Calculated properties

[LDA] GaAlNSb in P3m1 (remark: doubtful: it includes the strain energy of another functional's geometry): ΔEf = -0.40 eV/atom
[PBEsol] Sc₂PbZrO₆ in R32: computed energy band gap = 2.33 eV
[PW91] Bi2GaSbTe6, sheet: electron affinity (EA) = 4.85 eV
[rigid-ion Morse (force field)] CoAl₂O₄ in Fd-3m, -1.2% strain applied along the [110] axis: V/N = 9.3 A^3/atom
[PBEsol+D3(BJ)] SiO₂ in P1 (remark: doubtful: it includes the strain energy of another functional's geometry): ΔEf = -2.72 eV/atom; vs experiment: SiO2 (alpha quartz, P3121): formation enthalpy -910.94 kJ/mol, or -3.1471 eV/atom
[PBE] ordered Ga₀.₅Al₀.₅Sb in R3m, +0.5% biaxial strain parallel to (0001): strain energy = 0.442 meV/atom, average of the two in-plane principal stresses (tension taken as positive) = 0.513 GPa
[PBEsol] ordered Ba₀.₅Sr₀.₅TiO₃ in Pm, +2.25% strain applied along the [010] axis (remark: doubtful: the cells may differ in a second way, such as a distortion that only some of them made, so their differences needn't come from the stated change): hole effective mass (harmonic mean over directions) = 1.157 m_e, strain energy = 4.629 meV/atom, uniaxial normal stress (compression negative) = 5.354 GPa
[r2SCAN+rVV10] gamma-Y2Si2O7 in P21/c: V/N = 12.8 A^3/atom; vs experiment: Y2Si2O7 (C2/m): volume 12.91 Å³/atom (100 K, diffraction)
[PET-OMat-S (machine-learned potential)] TaCo₂Ag in P4/mmm: c44 = 122.4 GPa, Hill-averaged Poisson ratio = 0.302, isotropic aggregate VP = 5.138 km/s, transverse acoustic velocity vT in polycrystalline form = 2.735 km/s, Debye temperature ΘD from the average sound velocity = 380.6 K
[SevenNet-l3i5 (machine-learned potential)] GeSb₂Se₂Te₂ in I-4m2: V/N = 28.7 A^3/atom
[PBE+D3(BJ)] ZrSSe in P3m1: shear modulus (VRH average) = 26.71 GPa, Young's modulus E in the Hill approximation = 64.82 GPa, c11 = 123.4 GPa, c12 = 25.18 GPa, c13 = 9.28 GPa
[AM05] AgLi₃H₈N₄ in I-4, +1.5% biaxial strain parallel to (001): strain energy = 0.535 meV/atom, average of the two in-plane principal stresses (tension taken as positive) = 0.620 GPa
[CHGNet 0.3.0 (machine-learned potential)] fcc Ru: isotropic aggregate VP = 5.337 km/s, transverse acoustic velocity vT in polycrystalline form = 1.910 km/s, Debye temperature ΘD from the average sound velocity = 268.3 K; vs experiment: Ru (hcp, P63/mmc): longitudinal speed of sound 6530 m/s (293 K), transverse speed of sound 3740 m/s; Ru (hexagonal, P63/mmc): Debye temperature 600 K
[PBE] PrLaNi₅Ga in Cmcm: lattice constant a = 4.075 Å, lattice parameter b = 15.60 Å, lattice parameter c = 8.696 Å
[LDA] Mo2S3Se in P3m1, +3.6% shear strain between [11-20] and [0001] (remark: without LO-TO splitting): maximum zone-center phonon frequency (no LO-TO splitting) = 468 cm⁻¹
[PET-MAD-S 1.6 (machine-learned potential)] ordered In₀.₄Ga₀.₆Sb in Imm2, -1.2% strain applied along the [100] axis: V/N = 31.1 A^3/atom
[PBEsol] ordered Zr₀.₅Ti₀.₅Si in Pmmm: DOS near EF (about ±0.2 eV) = 0.539 states/eV per atom, average Fermi velocity = 4.322 10⁵ m/s
[HSE06@PBE] 6H-SiC in P6₃mc, P63mc before relaxation: computed energy band gap = 2.97 eV; vs experiment: band gap 3.05 eV (6H, approximate)
[PBE+D3(BJ)] SnSSe in P3m1, P3m1 order with 40% unlike pairs: energy measured from that of the P3m1 ordering with an unlike-pair fraction of 20% = 1.495 meV/atom
[GW (G0W0 from PBE)] P-AuBr: computed energy band gap = 2.54 eV
[PBEsol] CsKAgInCl₆ in P4/nmm: density ρ = 3.580 g cm⁻³, avg. NN distance rNN = 2.703 Å, lattice constant a = 7.306 Å, lattice parameter c = 10.55 Å
[PBE] In2Ga2P3Sb in Amm2, -2.4% uniaxial strain along [100]: lattice constant a = 4.082 Å, lattice parameter b = 8.326 Å, lattice parameter c = 12.04 Å, density ρ = 4.739 g cm⁻³, avg. NN distance rNN = 2.483 Å, shortest P–neighbor distance in the first coordination shell = 2.405 Å
[PBE] ordered Ta₀.₅Nb₀.₅P in Imm2, -0.5% strain applied along the [100] axis (remark: doubtful: the k-mesh, or the interpolation on it, may be too coarse): lowest optical-branch frequency at the BZ center (negative for an imaginary mode) = 156.6 cm⁻¹
[PBEsol] wurtzite AlAs: shear modulus (VRH average) = 37.99 GPa, Young's modulus E in the Hill approximation = 96.98 GPa, c11 = 128.2 GPa, c12 = 50.64 GPa, c13 = 36.43 GPa; vs experiment: AlAs (F-43m): shear modulus 44 GPa, Young's modulus 116 GPa